DFT results

Crystal & Symmetry & Case & lab value & Functional & Remark & Result \\
\hline
hexagonal TaWN$_{2}$ & P$\bar{6}$m2 & - & - & PET-OMat-S (machine-learned potential) & - & formation enthalpy -0.7 eV atom⁻¹ \\
Co2NbWO8 & C2/m & - & - & PBE+U & - & maximum site-projected spin moment 2.920 μ_B \\
tetragonal Fe$_{2}$Pt$_{3}$Mn$_{3}$ & P4mm & - & - & DFT-PBEsol & doubtful & magnetization M 0.5 μ_B/atom \\
orthorhombic aluminum orthoniobate (AlNbO$_{4}$) & Cmmm & - & - & DFT (LDA) & - & transverse elastic wave velocity in the polycrystal 4.953 km s⁻¹; Debye temperature (elastic) 760.3 K \\
tetragonal Fe$_{2}$ZrSi$_{2}$ & I4/mmm & - & - & DFT-PBE & - & D(E) averaged from about 0.2 eV below to about 0.2 eV above E$_{F}$ 0.741 states/eV per atom \\
tetragonal NiMo & P4/mmm & - & - & DFT-PBEsol & - & bulk elastic modulus 262 GPa \\
rhombohedral CuBiF$_{4}$ & R$\bar{3}$m & - & - & SevenNet-0 (machine-learned potential) & - & elastic constant C$_{11}$ 35.78 GPa; elastic constant C$_{12}$ 131.8 GPa; elastic constant C$_{13}$ 35.82 GPa; elastic constant C$_{33}$ 60.99 GPa; elastic constant C$_{44}$ -39.84 GPa \\
orthorhombic Ti$_{2}$N$_{2}$O & Cmc2$_{1}$ & - & - & DFT-r2SCAN & - & formation enthalpy -2.1 eV atom⁻¹ \\
galena (PbS) & Fm-3m & - & shear modulus 34.3 GPa (treated as isotropic solid), Young's modulus 70.2 GPa (300 K, from measured sound speeds, ultrasonic pulse-echo), C11 127 GPa (rock salt, 300 K), C12 29.8 GPa (300 K), C44 25 GPa (single crystal), Poisson's ratio 0.276 (isotropic average of measured elastic constants) & r2SCAN+rVV10 & - & arithmetic mean of the Voigt and Reuss shear moduli 33.05 GPa; Young's modulus (Voigt–Reuss–Hill average) 83.90 GPa; elastic constant C$_{11}$ 148.1 GPa; elastic constant C$_{12}$ 16.84 GPa; elastic constant C$_{44}$ 20.07 GPa; ν (Hill average) 0.269 \\
MgMn4S6 & R-3 & - & - & TPSS & doubtful: it includes the strain energy of another functional's geometry & formation enthalpy -0.7 eV atom⁻¹ \\
orthorhombic Zr$_{2}$NbN$_{3}$ & Cmcm & - & - & DFT-PBE & - & density ρ 7.526 g/cm³; mean NN distance 2.241 Å; unit-cell edge length a 4.540 Å; cell length b 13.60 Å; lattice constant c 4.536 Å \\
vanadium tribromide (VBr$_{3}$) & - & free-standing 2D crystal, biaxial strain ε$_{∥}$ = +1% & - & DFT-PBE & - & magnetization M 0.5 μ_B/atom \\
ReSSe & P63mc & - & - & optB88-vdW & - & wavenumber of the lowest-lying optical phonon at the Brillouin zone centre (negative if imaginary) 28.83 cm⁻¹ \\
orthorhombic TiNbVN$_{3}$ & Imm2 & shear strain of +1.12% between the [100] and [001] directions & - & DFT-r2SCAN & - & mean NN distance 2.085 Å; shortest center-to-vertex distance in the Ti coordination polyhedron 2.036 Å; distance from titanium to the furthest atom in its first coordination sphere 2.132 Å \\
hexagonal SrPbH$_{4}$ & P$\bar{6}$m2 & - & - & WC & doubtful & D(E) averaged from about 0.2 eV below to about 0.2 eV above E$_{F}$ 0.049 states/eV per atom \\
rhombohedral metallic silver (Ag) & R$\bar{3}$m & at a pressure of 4 GPa & - & WC & - & D(E) averaged from about 0.2 eV below to about 0.2 eV above E$_{F}$ 0.277 states/eV per atom; Fermi-surface average of v$_{F}$ 12.96 10⁵ m/s \\
orthorhombic Zn$_{5}$S$_{3}$SeTe & Imm2 & -1% (001) biaxial strain & - & LAK & doubtful & hole conductivity effective mass (directional harmonic mean) 0.493 mₑ \\
rhombohedral TiSiC$_{2}$ & R3m & - & - & PET-OMat-S (machine-learned potential) & - & wavenumber of the lowest-lying optical phonon at the Brillouin zone centre (negative if imaginary) 152.1 cm⁻¹ \\
Pb3SnC2 & P-3m1 & - & - & DFT-r2SCAN & - & formation enthalpy 0.9 eV atom⁻¹ \\
In2TeSe & Cm & -1.6% uniaxial strain along [100] & - & PBE+D4 & doubtful: the gap is so narrow that the bands may be inverted & hole conductivity effective mass (directional harmonic mean) 0.107 mₑ \\
orthorhombic zirconium orthogermanate (ZrGeO$_{4}$) & Cmmm & constrained to the TiGeO$_{4}$ lattice & - & DFT-PBEsol & - & static ε$_{r}$ 19 \\
monoclinic AuAg$_{9}$InBi & Pm & - & - & MACE-MPA-0 (machine-learned potential) & - & formation enthalpy 0.0 eV atom⁻¹ \\
Zn2AsBr & P2 & - & - & HSE06@PBE & - & calculated E$_{g}$ (direct) 1.216 eV \\
tetragonal Ta$_{2}$W$_{3}$CN$_{4}$ & I4/mmm & constrained to the Ta$_{2}$Nb$_{3}$CN$_{4}$ lattice & - & DFT-PBE & - & D(E) averaged from about 0.2 eV below to about 0.2 eV above E$_{F}$ 0.581 states/eV per atom \\